[TM] C11b AlCr2 (I4/mmm, No. 139), -1.6% (110) biaxial strain: mean atomic volume = 11.9 Å^3/atom
[LDA] PtNiCo2Ca4N4 (Fmmm, No. 69): calculated band gap = 0.00 eV
[vdW-DF2] AlAg2 (Cmmm, No. 65): mean atomic volume = 18.8 Å^3/atom
[PET-OMAD-S (machine-learned potential)] ScAuGe (F-43m), -1.6% uniaxial strain along [111]: mean atomic volume = 19.7 Å^3/atom [observed: unstrained ScAuGe (P63mc): volume 18.34 Å³/atom (diffraction)]
[EAM (force field)] CuPt2Ta (I4/mmm, No. 139) (remark: doubtful: it relaxed to a cell whose proportions differ from the given one's by over 8%): mean atomic volume = 14.6 Å^3/atom
[GGA-PBEsol] CsCdAs (P4/nmm): lowest zone-center optical phonon frequency (negative if imaginary) = 37.03 cm-1, lattice thermal conductivity (κxx + κyy + κzz)/3 at 300 K = 1.754 W m-1 K-1, κL (⊥ c, 300 K) = 2.329 W m-1 K-1, direction-averaged lattice contribution to the thermal conductivity at 300 K with every element isotopically pure = 1.758 W m-1 K-1
[rVV10] Sn2HfTe6 (R-3, No. 148), P = 2 GPa: lowest zone-center optical phonon frequency (negative if imaginary) = 43.57 cm-1
[r²SCAN+SOC] GaCu3Ti2 (P4/mmm, No. 123), at the lattice parameters of Ti2Ru3Ga: calculated band gap = 0.00 eV
[GGA-PBEsol] Al5P3Sb2 (R3m): shear modulus (VRH average) = 36.72 GPa, modulus of elasticity (Hill average) = 93.67 GPa, elastic constant C11 = 124.4 GPa, elastic constant C12 = 43.36 GPa, elastic constant C13 = 37.75 GPa, elastic constant C33 = 139.2 GPa
[HSE] HgCa2O3 (R-3m, No. 166): electron effective mass m* = 0.70 mₑ
[BEEF-vdW] Zn4SeS2Te (Pmm2, No. 25) (remark: doubtful: it relaxed to a cell whose proportions differ from the given one's by over 8%): bulk elastic modulus = 14 GPa
[BEEF-vdW] PbGe7 (I-42m): formation energy = 0.10 eV/atom
[HSE06+D3(BJ)] Pt3TeS5 (Cm, No. 8), under uniaxial strain of +3% in the [010] direction, other dimensions fixed: E(ε) − E(0) = 11.89 meV/atom, applied uniaxial stress (σ > 0 for tension) = 6.791 GPa
[PET-MAD-S 1.6+D3(BJ) (machine-learned potential)] BiTeBr (P21/m): lowest zone-center optical phonon frequency (negative if imaginary) = 28.46 cm-1
[r²SCAN+rVV10] moganite (silica): mean atomic volume = 12.1 Å^3/atom [observed: volume 12.67 Å³/atom (298 K, diffraction)]
[BEEF-vdW] SnCa4As (P4/mmm, No. 123): density of states within about 0.2 eV of the Fermi energy = 0.471 states/eV per atom
[AM05] ordered ScMg0.5Zn0.5 (P4/mmm, No. 123) (remark: doubtful): mean Fermi speed = 2.014 10⁵ m/s
[GGA-PBEsol] SnCSi (Imm2): lowest zone-center optical phonon frequency (negative if imaginary) = 84.54 cm-1
[GGA-PBEsol] Tl2SeBr6 (I4/m, No. 87): electron effective mass m* = 0.46 mₑ
[r²SCAN+D3(BJ)-ATM] ordered In0.75Ga0.25Se (R3m, No. 160), +1.6% axial strain in the [11-20] direction: E(ε) − E(0) = 1.422 meV/atom, applied uniaxial stress (σ > 0 for tension) = 0.989 GPa
[HSE] In4CsCl5 (I4/m, No. 87): calculated band gap = 2.89 eV
[GW (G0W0@r²SCAN)] CdSiBr6 (R-3, No. 148): calculated lowest direct bandgap = 2.880 eV
[rVV10] VMoS3Te (P3m1, No. 156): mean atomic volume = 20.1 Å^3/atom
[PET-OMat-S (machine-learned potential)] Sn2Ir (I4/mcm, No. 140): formation energy = -0.22 eV/atom
[GGA-PBEsol] ordered SnS1.75Se0.25 (R3m, No. 160), P = 6 GPa: calculated band gap = 0.50 eV
[r²SCAN] barium hexafluorostannate (Cmme, No. 67): calculated band gap = 5.54 eV
[SG4] ordered MoSb0.5P0.5 (Pmn2_1, No. 31): density of states within about 0.2 eV of the Fermi energy = 0.564 states/eV per atom
[HSE12] AcSCl (F-43m, No. 216), +1% (111) biaxial strain: mean atomic volume = 29.2 Å^3/atom
[PET-OMat-S+D3(BJ) (machine-learned potential)] In2CuAsSe2 (I-4m2, No. 119): lowest zone-center optical phonon frequency (negative if imaginary) = 38.15 cm-1
[AM05] CuScAl4O8 (R3m): electron effective mass m* = 0.46 mₑ
[MACE-MPA-0 (machine-learned potential)] ZnIn5 (Cmmm, No. 65) (remark: doubtful: it relaxed to a cell whose proportions differ from the given one's by over 8%; without LO-TO splitting): maximum zone-center phonon frequency (no LO-TO splitting) = 111 cm-1
[HSE] SrMg4Sc (F-43m), +0.8% uniaxial strain along [110]: calculated band gap = 0.00 eV